lithium chromium fluoride (LiCrF₄) (space group P2/c) / PBE / magnetic energy difference ΔE = E_other − EFM (lowest-energy other order): 0.0 meV per magnetic atom
FeBe5 (space group P-3m1) / r²SCAN / shear elastic modulus: 138 GPa / Young's modulus E: 308 GPa
HfClF₃ (space group Pnma) / r²SCAN / average volume per atom: 13.3 Å3/atom
CoHf(BO₃)₂ (space group R3̄) / r2SCAN+U / magnetic moment per atom: 0.00 μ_B/atom
Zr₂Bi intermetallic (space group C2/m) / PBE / magnetic moment per atom: 0.00 μ_B/atom
strontium platinum silicide (Sr₄Pt₃Si₅) (space group P6̄m2) / r²SCAN / magnetic moment per atom: 0.00 μ_B/atom
gadolinium thorium nitride (GdThN₂) (space group I4₁/amd) / r²SCAN / shear elastic modulus: 96 GPa / Young's modulus E: 243 GPa
PbCdOCl₂ (space group C2/m) / HSE06 / calculated band gap Eg: 3.83 eV
cesium rubidium oxide (CsRbO) (space group R3m) / AFQMC on cohesion (against r2SCAN) / change in cohesive energy on going from DFT to auxiliary-field QMC: 0.02 eV/atom
Zn(OH)₂·3H₂O (space group P1) / r²SCAN / E_f: -1.10 eV/atom
monopotassium phosphate (KH₂PO₄) (space group Fdd2) / r²SCAN / average volume per atom: 12.1 Å3/atom [expt.: volume 11.85 Å³/atom (diffraction)]
strontium mononitride (SrN) (space group P6̄2m) / r²SCAN / density ρ: 4.84 g/cm^3 / E_compound − E_competing phases: 221 meV/atom / cohesive energy of the solid: 3.75 eV/atom
YbAs₂O₄Cl (space group P2₁/c) / r²SCAN (remark: the magnetic order is undecided) / magnetic moment per atom: 0.00 μ_B/atom
Mn2Fe2O5 (space group C2/m), transition: Curie / PBE force theorem / Curie–Weiss temperature from the magnetic force theorem: -1761 K
calcium mercury iodide (CaHgI₃) (space group P3̄1m) / r2SCAN+rVV10 / E_exfol: 12.0 meV Å⁻²
sodium bismuth oxide (NaBiO₂) (space group C2/c) / r²SCAN / compression modulus: 48 GPa